{"compound": "rhombohedral LiAlO₂", "space_group": "R3̄m, no. 166", "method": "SevenNet-0 (machine-learned potential)", "atomic volume [Å^3/atom]": 10.0, "observed": "LiAlO2 (P41212): volume 10.52 Å³/atom (diffraction)"}
{"compound": "wurtzite InAs", "system": "-3% equibiaxial strain in (0001)", "method": "DFT (LDA)", "atomic volume [Å^3/atom]": 26.1, "observed": "unstrained InAs (F-43m): volume 27.79 Å³/atom (diffraction)"}
{"compound": "rhombohedral ordered HgS₀.₂Te₀.₈", "space_group": "R3m, no. 160", "method": "SevenNet-l3i5 (machine-learned potential)", "atomic volume [Å^3/atom]": 34.9}
{"compound": "anatase-type ZrO₂", "method": "DFT-PBE", "atomic volume [Å^3/atom]": 14.6, "observed": "ZrO2 (P21/c): volume 11.88 Å³/atom (diffraction)"}
{"compound": "trigonal MnFe₂", "space_group": "P3̄m1, no. 164", "system": "+0.75% equibiaxial strain in (0001)", "method": "DFT-PBE", "atomic volume [Å^3/atom]": 11.4}
{"compound": "GeSi3", "space_group": "Cm", "method": "GFN1-xTB (tight binding)", "atomic volume [Å^3/atom]": 22.5}
{"compound": "rhombohedral YAlN₂", "space_group": "R3m, no. 160", "system": "under an applied pressure of 1.5 GPa", "method": "CHGNet 0.3.0+D3(BJ) (machine-learned potential)", "atomic volume [Å^3/atom]": 14.0}
{"compound": "rhombohedral CuLaTe₂", "space_group": "R3̄m, no. 166", "method": "DFT-r2SCAN", "atomic volume [Å^3/atom]": 29.2}
{"compound": "Cs2PbSnCl6", "space_group": "P4/m", "system": "-2% uniaxial strain along [110]", "method": "PET-OMAD-S+D3(BJ) (machine-learned potential)", "atomic volume [Å^3/atom]": 32.0}
{"compound": "Pd6GeSi2", "space_group": "P-6", "system": "+3% biaxial strain in the (0001) plane", "method": "DFT-PBE", "atomic volume [Å^3/atom]": 14.9}
{"compound": "trigonal ordered Cd₀.₅Hg₀.₅S₀.₅Te₀.₅", "space_group": "P3m1, no. 156", "system": "-1% equibiaxial strain in (0001)", "method": "Stillinger-Weber (force field)", "atomic volume [Å^3/atom]": 28.8}
{"compound": "rhombohedral Li₂ScNbRh₄", "space_group": "R3̄m, no. 166", "method": "PET-OMat-S (machine-learned potential)", "atomic volume [Å^3/atom]": 14.7}